Simulation summary

According to Boltzmann equation in r²SCAN, Mg2CdZn2Se5 [Imm2, no. 44] has a share of the lattice thermal conductivity that is tunnelling between modes at 300 K by the Boltzmann equation in r2SCAN of 1.84 %, a ratio of the best direction's lattice thermal conductivity to the worst's at 300 K by the Boltzmann equation in r2SCAN of 1.59, a lattice thermal conductivity in its worst direction at 300 K by the Boltzmann equation in r2SCAN of 5.21 W/(m K), a mean width of the phonons, as a share of their frequency, at 300 K by the Boltzmann equation in r2SCAN of 1.07 % and a mean lattice thermal conductivity at 300 K by the Boltzmann equation in r2SCAN of 6.81 W/(m K).
Experiment gives SrO (Fm-3m) a thermal conductivity of 10 W/(m K) (ceramic, 298 K) and a thermal conductivity of 10 W/(m K) (300 K). At the r²SCAN level, rock-salt SrO [Fm-3m] shows a lattice thermal conductivity along a at 300 K by the Boltzmann equation in r2SCAN of 13.41 W/(m K), a lattice thermal conductivity along b at 300 K by the Boltzmann equation in r2SCAN of 13.41 W/(m K), a lattice thermal conductivity along c at 300 K by the Boltzmann equation in r2SCAN of 13.41 W/(m K), a free path beyond which half of the heat is carried at 300 K by the Boltzmann equation in r2SCAN of 100.4 nm, a mean lattice thermal conductivity with one isotope of each element at 300 K by the Boltzmann equation in r2SCAN of 13.46 W/(m K) and a share of the heat-carrying phonons' scattering that is by four-phonon collisions at 300 K by the Boltzmann equation in r2SCAN of 12.0 %.
According to r²SCAN, Ti4NiBi2 [I4/mcm, no. 140] has a width of the hyperbolic range of photon energy of 0.00 eV, a chroma C* of 3, a lightness L* of 76.5, a redness a* of 2, a yellowness b* of 3 and a least plasma energy over polarisations of 0.94 eV.
According to r²SCAN, the (001) surface of Ag4Zn3Al2 [P-1, no. 2] has a work function of 4.51 eV.
At the r²SCAN level, magnesium orthovanadate (Mg3V2O8) [Cmce, no. 64] shows a lattice thermal conductivity along a at 300 K by the Boltzmann equation in r2SCAN of 9.28 W/(m K), a lattice thermal conductivity along b at 300 K by the Boltzmann equation in r2SCAN of 8.66 W/(m K), a lattice thermal conductivity along c at 300 K by the Boltzmann equation in r2SCAN of 10.61 W/(m K), a free path beyond which half of the heat is carried at 300 K by the Boltzmann equation in r2SCAN of 51.2 nm, a mean lattice thermal conductivity with one isotope of each element at 300 K by the Boltzmann equation in r2SCAN of 9.57 W/(m K) and a share of the heat-carrying phonons' scattering that is by four-phonon collisions at 300 K by the Boltzmann equation in r2SCAN of 3.3 %.
According to derived from AMSET without the carriers' screening of phonons (r²SCAN's bands fitted to HSE06's, with spin-orbit coupling), and from the phonons' Boltzmann equation (r²SCAN+rVV10), Mg2HgZnSe4 [I-42m] has a peak figure of merit with holes at 600 K for the lattice scaled from 300 K of 0.333.
At the r²SCAN level, RbIr4Sb12 [Im-3] shows a density of 9.21 g/cm³, an energy above competing phases of 17 meV/atom, a cohesive energy of 3.91 eV/atom and a states at Fermi level of 0.49 per eV per atom.
According to HSE06, high-temperature germanium disulfide has a calculated least direct gap of 3.47 eV.
According to r²SCAN+rVV10, V5GeB2 [I4/mcm] has a calculated band gap of 0.00 eV.
According to r²SCAN, TmPtGe2 [Immm, no. 71] has a bulk modulus of 127 GPa.
At the r²SCAN level, InAl2P3 [Imm2, no. 44] shows a magnetic moment of 0.00 μB/atom.
According to r²SCAN, BaZn2(AsO4)2 [P21/c, no. 14] has a bulk modulus of 55 GPa.